When unstrained WS2 (R3m) is measured, the volume is 17.74 Å³/atom (diffraction).
Q: What does r²SCAN+D3(BJ) give for 3R-WS2 (under uniaxial strain of +2.4% in the [11-20] direction)?
A: The V/N is 18.2 Å3/atom.

Q: What does DFT (PBEsol) give for TaVCN in P63mc?
A: The minimum optical phonon frequency ω_min at the Γ point (imaginary modes negative) is 86.38 cm⁻¹, the phonon-induced electrical resistivity parallel to the basal plane at 300 K is 31.23 uOhm cm, the c-axis electron-phonon resistivity at 300 K is 48.18 uOhm cm, the e-ph coupling constant is 0.683 and the electron mean free path λ (300 K) is 3.054 nm.

Experiment gives CdO (Fm-3m) a formation enthalpy of -61.7 kcal/mol (monteponite, 298 K).
Task: estimate the hybrid DFT (HSE06) result for CdO in Fm-3m (remark: doubtful: it includes the strain energy of another functional's geometry).
Answer: formation energy per atom -1.05 eV atom⁻¹

Task: estimate the MS0 result for Al2B2N2SbAs in Cm (lattice parameters set to Ga2B2N2SbAs values).
Answer: DOS within ~0.2 eV of EF 0.029 states/eV per atom

Task: estimate the DFT (PBEsol) result for CsKRb2Ag4Te4 in I4mm (remark: doubtful).
Answer: mh* (harmonic average over directions) 0.332 mₑ

Task: estimate the PET-OMAD-S (machine-learned potential) result for Nb2Ag in I4/mmm.
Answer: formation energy per atom 0.15 eV atom⁻¹

Task: estimate the rVV10 result for Bi3ScS3Te3 in Pm.
Answer: minimum optical phonon frequency ω_min at the Γ point (imaginary modes negative) 37.68 cm⁻¹

Q: What does HISS give for MoPt3 in Pmmn?
A: The theoretical band gap is 0.00 eV.

Task: estimate the r²SCAN+D3(BJ)-ATM result for MgHg4SSeTe3 in Cm.
Answer: V/N 31.0 Å3/atom

Q: What does PBEsol+SOC give for CsCl-type CoSi?
A: The magnetization M is 0.26 Bohr magnetons per atom.

Task: estimate the DFT (PBEsol) result for Mn6ZnGaSn4 in P6/mmm.
Answer: formation energy per atom 0.10 eV atom⁻¹

Q: What does r²SCAN+D3(BJ) give for Li4CuNBrCl in Imm2?
A: The formation energy per atom is -1.17 eV atom⁻¹.

Task: estimate the PET-OMat-S (machine-learned potential) result for NiMgGa in Amm2.
Answer: isotropic shear modulus μ (Hill approximation) 40.68 GPa, modulus of elasticity (Hill average) 104.3 GPa, VRH Poisson's ratio 0.282, longitudinal acoustic velocity (polycrystalline average) 5.136 km/s, S-wave velocity of the polycrystalline material 2.831 km/s and elastic-constant Debye temperature TD 367.8 K

Task: estimate the hybrid DFT (HSE06) result for In3GaAlSb5 in R3m (shear strain of +4.5% between the [0001] and [1-100] directions).
Answer: theoretical lowest direct bandgap 0.274 eV, energy difference ΔE with respect to the unstrained lattice 4.844 meV/atom and shear stress component 1.053 GPa

Task: estimate the DFT (r2SCAN) result for Sn3Ge3S3Te2Se in Cm (remark: doubtful).
Answer: average electron effective mass 0.22 mₑ

Task: estimate the DFT (PBEsol) result for NiAlGe in F-43m (at 4 GPa).
Answer: minimum optical phonon frequency ω_min at the Γ point (imaginary modes negative) 225.3 cm⁻¹

Q: What does MACE-MPA-0 (machine-learned potential) give for Mg2Pb4S3Se3 in Cm?
A: The V/N is 25.5 Å3/atom.

As measured, In (I4/mmm) has a volume of 26.14 Å³/atom (diffraction).
Task: estimate the DFT (PBEsol) result for hcp In.
Answer: V/N 25.7 Å3/atom

Q: What does DFT (PBEsol) give for La2AsTe in R-3m ((11-20) biaxial strain, ε = +1%) (remark: without LO-TO splitting)?
A: The highest-frequency Γ mode without LO–TO splitting is 173 cm⁻¹.

Q: What does PET-OMat-S+D3(BJ) (machine-learned potential) give for Kr in P63/mmc (at 3 GPa) (remark: without LO-TO splitting)?
A: The highest-frequency Γ mode without LO–TO splitting is 87 cm⁻¹.

Q: What does MACE-MPA-0 (machine-learned potential) give for Rb4RhO4 in C2/m?
A: The isotropic shear modulus μ (Hill approximation) is 13.00 GPa, the modulus of elasticity (Hill average) is 33.57 GPa, the VRH Poisson's ratio is 0.291, the longitudinal acoustic velocity (polycrystalline average) is 3.241 km/s, the S-wave velocity of the polycrystalline material is 1.761 km/s and the elastic-constant Debye temperature TD is 207.5 K.

Q: What does MACE-MPA-0 (machine-learned potential) give for LaLuCu2O2Te2 in P4mm?
A: The bulk modulus B is 70 GPa.

Task: estimate the hybrid DFT (HSE06) result for MgBe2ZnS4 in P-42m ((001) biaxial strain, ε = +1%).
Answer: V/N 17.8 Å3/atom

Q: What does TPSS give for Hf2TaNbC4 in Cmmm?
A: The DOS within ~0.2 eV of EF is 0.284 states/eV per atom.